DFT results

Q: What does PBE give for olivine lithium cobalt phosphate (+3% [010] uniaxial strain)?
A: The lattice parameter a is 9.063 angstrom, the b lattice parameter is 6.534 angstrom, the unit cell dimension c is 4.886 angstrom, the density is 3.693 g/cm^3, the mean nearest-neighbor separation is 1.687 angstrom and the distance from cobalt to the closest atom in its first coordination shell is 1.985 angstrom.
In the lab, LiCoPO4 (orthorhombic olivine, Pnma) shows a = 10.212, b = 5.927, c = 4.705 Å (Pnma setting, powder X-ray diffraction, on the paper's own axes).

Q: What does PBE give for orthorhombic Li2Rh2NiSi2 in Pbam, orthorhombic?
A: The lattice parameter a is 6.876 angstrom, the b lattice parameter is 9.755 angstrom and the unit cell dimension c is 2.821 angstrom.

Q: What does rev-vdW-DF2 give for Ge3Sn2C3 in P3m1?
A: The lattice parameter a is 3.003 angstrom, the unit cell dimension c is 16.79 angstrom, the density is 6.222 g/cm^3, the mean nearest-neighbor separation is 2.064 angstrom, the distance from tin to the closest atom in its first coordination shell is 2.218 angstrom and the longest Sn bond length in the first coordination shell is 3.003 angstrom.

Task: estimate the PBE result for tetragonal ordered Sc0.5Ga0.5N in P4/mmm, tetragonal (external pressure of 12 GPa).
Answer: lattice parameter a 3.062 angstrom, unit cell dimension c 4.353 angstrom, density 5.806 g/cm^3, mean nearest-neighbor separation 2.165 angstrom, distance from gallium to the closest atom in its first coordination shell 2.165 angstrom and longest Ga bond length in the first coordination shell 2.177 angstrom

Q: What does PBE give for monoclinic ordered Ta0.25Nb0.75N in Pm, monoclinic (-1% [010] uniaxial strain)?
A: The lattice parameter a is 5.676 angstrom, the b lattice parameter is 3.192 angstrom, the unit cell dimension c is 5.752 angstrom, the density is 8.218 g/cm^3 and the mean nearest-neighbor separation is 2.052 angstrom.

Task: estimate the PBE result for trigonal Cd4Zn2S5Te in P3m1, trigonal.
Answer: lattice parameter a 4.166 angstrom, unit cell dimension c 20.41 angstrom, density 4.700 g/cm^3 and mean nearest-neighbor separation 2.487 angstrom

Q: What does PBEsol give for orthorhombic InGa2Al2Sb5 in Imm2, orthorhombic (external pressure of 4 GPa)?
A: The lattice parameter a is 4.299 angstrom, the b lattice parameter is 4.304 angstrom, the unit cell dimension c is 30.34 angstrom, the density is 5.425 g/cm^3, the mean nearest-neighbor separation is 2.617 angstrom and the distance from aluminum to the closest atom in its first coordination shell is 2.608 angstrom.

Task: estimate the PBE result for hexagonal HfMoN2 in P-6m2, hexagonal (+1% equibiaxial strain in (0001)).
Answer: lattice parameter a 3.035 angstrom, unit cell dimension c 5.516 angstrom, density 11.42 g/cm^3, mean nearest-neighbor separation 2.211 angstrom, distance from hafnium to the closest atom in its first coordination shell 2.268 angstrom and longest Hf bond length in the first coordination shell 2.268 angstrom

Task: estimate the r²SCAN result for SnGeSb2Te5 in Cm (-1% uniaxial strain along [001]).
Answer: lattice parameter a 13.78 angstrom, b lattice parameter 6.178 angstrom, unit cell dimension c 9.706 angstrom, density 6.039 g/cm^3, mean nearest-neighbor separation 2.875 angstrom and distance from tellurium to the closest atom in its first coordination shell 2.723 angstrom
Experiment gives unstrained SnGeSb2Te5 (trigonal, P-3m1) a density of 6.46 g/cm³ (X-ray density).

Q: What does PBE+D3(BJ) give for rhombohedral Cd2PI in R3m, rhombohedral (-0.5% equibiaxial strain in (0001))?
A: The lattice parameter a is 4.348 angstrom, the unit cell dimension c is 22.65 angstrom, the density is 5.141 g/cm^3, the mean nearest-neighbor separation is 2.600 angstrom, the distance from cadmium to the closest atom in its first coordination shell is 2.452 angstrom and the longest Cd bond length in the first coordination shell is 2.514 angstrom.

Q: What does PBE give for GeSi2N4 in P21/m (-0.5% uniaxial strain along [001])?
A: The lattice parameter a is 7.791 angstrom, the b lattice parameter is 2.985 angstrom, the unit cell dimension c is 7.780 angstrom, the density is 3.897 g/cm^3, the mean nearest-neighbor separation is 1.755 angstrom and the distance from nitrogen to the closest atom in its first coordination shell is 1.738 angstrom.

Q: What does r²SCAN give for rhombohedral barium hexafluorostannate in R-3, rhombohedral (+1.5% equibiaxial strain in (0001))?
A: The lattice parameter a is 7.497 angstrom, the unit cell dimension c is 7.352 angstrom, the density is 5.152 g/cm^3, the mean nearest-neighbor separation is 2.089 angstrom, the distance from barium to the closest atom in its first coordination shell is 2.827 angstrom and the longest Ba bond length in the first coordination shell is 2.905 angstrom.
In the lab, unstrained BaSnF6 (KOsF6 type, R-3) shows a = 7.428, c = 7.418 Å.

Task: estimate the PBEsol result for ScInN2 in P4/mmm.
Answer: lattice parameter a 3.219 angstrom, unit cell dimension c 4.603 angstrom, density 6.540 g/cm^3, mean nearest-neighbor separation 2.276 angstrom, distance from indium to the closest atom in its first coordination shell 2.276 angstrom and longest In bond length in the first coordination shell 2.301 angstrom

Q: What does PBE+D3(BJ) give for hexagonal B4N3P in P-6m2, hexagonal?
A: The lattice parameter a is 2.720 angstrom, the unit cell dimension c is 13.38 angstrom, the density is 2.250 g/cm^3 and the mean nearest-neighbor separation is 1.571 angstrom.

Task: estimate the PBE result for Ti3VO8 in P-4m2 (-3% uniaxial strain along [001]).
Answer: lattice parameter a 3.819 angstrom, unit cell dimension c 9.342 angstrom, density 3.931 g/cm^3, mean nearest-neighbor separation 1.941 angstrom, distance from oxygen to the closest atom in its first coordination shell 1.933 angstrom and longest O bond length in the first coordination shell 2.003 angstrom

Task: estimate the PBE result for TiSi in Cmmm (+0.5% uniaxial strain along [001]).
Answer: lattice parameter a 3.636 angstrom, b lattice parameter 4.208 angstrom, unit cell dimension c 3.820 angstrom, density 4.316 g/cm^3, mean nearest-neighbor separation 2.637 angstrom and distance from silicon to the closest atom in its first coordination shell 2.637 angstrom
Experiment gives unstrained TiSi (orthorhombic, Pnma) a density of 4.24 g/cm³.

Task: estimate the r²SCAN result for hexagonal ZnIn2SnO6 in P-6m2, hexagonal (external pressure of 5 GPa).
Answer: lattice parameter a 3.499 angstrom, unit cell dimension c 11.69 angstrom, density 6.832 g/cm^3, mean nearest-neighbor separation 2.021 angstrom, distance from zinc to the closest atom in its first coordination shell 2.020 angstrom and longest Zn bond length in the first coordination shell 2.035 angstrom

Task: estimate the PBE+U result for orthorhombic CaCoBO4 in Ccc2, orthorhombic.
Answer: lattice parameter a 8.556 angstrom, b lattice parameter 15.48 angstrom and unit cell dimension c 5.823 angstrom

Q: What does PBE give for hexagonal Ti4InAlC2 in P-6m2, hexagonal?
A: The lattice parameter a is 3.106 angstrom, the unit cell dimension c is 13.96 angstrom, the density is 5.089 g/cm^3 and the mean nearest-neighbor separation is 2.328 angstrom.

Q: What does PBE give for 10H-zinc sulfide in P6_3mc, hexagonal?
A: The lattice parameter a is 3.850 angstrom, the unit cell dimension c is 31.46 angstrom, the density is 4.006 g/cm^3, the mean nearest-neighbor separation is 2.358 angstrom, the distance from zinc to the closest atom in its first coordination shell is 2.357 angstrom and the longest Zn bond length in the first coordination shell is 2.362 angstrom.
Experiment gives it a = 3.824, c = 31.2 Å (10-layer polytype, diffraction). Experiment gives ZnS (β, hexagonal 6mm, P63mc) a density of 4.1 g/cm³ (single crystal).

Task: estimate the PBE result for ilmenite-type ZnGeO3 in R-3.
Answer: lattice parameter a 5.045 angstrom, unit cell dimension c 14.08 angstrom, density 5.970 g/cm^3, mean nearest-neighbor separation 1.926 angstrom, distance from oxygen to the closest atom in its first coordination shell 1.902 angstrom and longest O bond length in the first coordination shell 2.020 angstrom
In experiments on it, a = 4.957, c = 13.86 Å (ilmenite type, high-pressure phase).

Task: estimate the rev-vdW-DF2 result for hexagonal SnMgTe2 in P-6m2, hexagonal (external pressure of 4 GPa).
Answer: lattice parameter a 4.277 angstrom, unit cell dimension c 17.19 angstrom, density 4.857 g/cm^3, mean nearest-neighbor separation 2.753 angstrom, distance from magnesium to the closest atom in its first coordination shell 2.640 angstrom and longest Mg bond length in the first coordination shell 2.786 angstrom

Q: What does PBE+U give for trigonal Sr3Ni2WO9 in P-3m1, trigonal?
A: The lattice parameter a is 5.575 angstrom and the unit cell dimension c is 6.926 angstrom.

Task: estimate the PBEsol result for hexagonal Lu2CrN2O2 in P-6m2, hexagonal (external pressure of 3 GPa).
Answer: lattice parameter a 3.202 angstrom, unit cell dimension c 9.281 angstrom, density 9.309 g/cm^3, mean nearest-neighbor separation 2.059 angstrom and mean Lu-site bond distance (CN = 6) 2.280 angstrom

Task: estimate the PBEsol result for NaLiS2 in P3m1.
Answer: lattice parameter a 4.220 angstrom, unit cell dimension c 9.838 angstrom, density 2.058 g/cm^3 and mean nearest-neighbor separation 2.443 angstrom

Task: estimate the PBEsol result for monoclinic ordered Sn0.5Si0.5O2 in C2, monoclinic (-0.75% [010] uniaxial strain).
Answer: lattice parameter a 5.262 angstrom, b lattice parameter 9.241 angstrom, unit cell dimension c 8.930 angstrom, density 3.225 g/cm^3, mean nearest-neighbor separation 1.700 angstrom and distance from tin to the closest atom in its first coordination shell 1.917 angstrom

Q: What does r²SCAN give for calcite (calcium carbonate) (+0.8% equibiaxial strain in (0001))?
A: The lattice parameter a is 5.061 angstrom, the unit cell dimension c is 16.77 angstrom, the density is 2.680 g/cm^3, the mean nearest-neighbor separation is 1.508 angstrom, the distance from oxygen to the closest atom in its first coordination shell is 1.292 angstrom and the longest O bond length in the first coordination shell is 1.292 angstrom.
In experiments on unstrained CaCO3 (calcite, R-3c), a = 4.98, c = 17.02 Å. In experiments on unstrained CaCO3 (trigonal (marble), R-3c), the density is 2.71 g/cm³.

Q: What does rev-vdW-DF2 give for trigonal Sn6S in P-31c, trigonal (+1% equibiaxial strain in (0001))?
A: The lattice parameter a is 6.334 angstrom, the unit cell dimension c is 10.74 angstrom, the density is 6.627 g/cm^3, the mean nearest-neighbor separation is 2.872 angstrom, the distance from sulfur to the closest atom in its first coordination shell is 2.872 angstrom and the longest S bond length in the first coordination shell is 2.872 angstrom.

Q: What does PBE give for trigonal RuRh2Co3 in P3m1, trigonal?
A: The lattice parameter a is 2.650 angstrom, the unit cell dimension c is 12.45 angstrom, the density is 10.61 g/cm^3 and the mean nearest-neighbor separation is 2.529 angstrom.

Q: What does PBE give for galena (PbS) in Fm-3m?
A: The lattice parameter a is 6.000 angstrom, the density is 7.358 g/cm^3 and the mean nearest-neighbor separation is 3.000 angstrom.
When it is measured, a = 5.94 Å (300 K) and the density is 7500 kg/m³ (cubic, 299 K).

Q: What does PBEsol give for VOF in P21/c (-0.5% uniaxial strain along [001])?
A: The lattice parameter a is 5.071 angstrom, the b lattice parameter is 4.846 angstrom, the unit cell dimension c is 4.962 angstrom, the density is 4.777 g/cm^3, the mean nearest-neighbor separation is 2.012 angstrom and the distance from oxygen to the closest atom in its first coordination shell is 1.987 angstrom.
Measurements on unstrained VOF (rutile, P42/mnm) find a density of 4.41 g/cm³ (X-ray density, X-ray cell).

Task: estimate the PBEsol result for orthorhombic MgZn2O3 in Imm2, orthorhombic (+1.6% equibiaxial strain in (001)).
Answer: lattice parameter a 3.288 angstrom, b lattice parameter 9.824 angstrom, unit cell dimension c 4.406 angstrom, density 4.739 g/cm^3, mean nearest-neighbor separation 1.971 angstrom and distance from magnesium to the closest atom in its first coordination shell 1.966 angstrom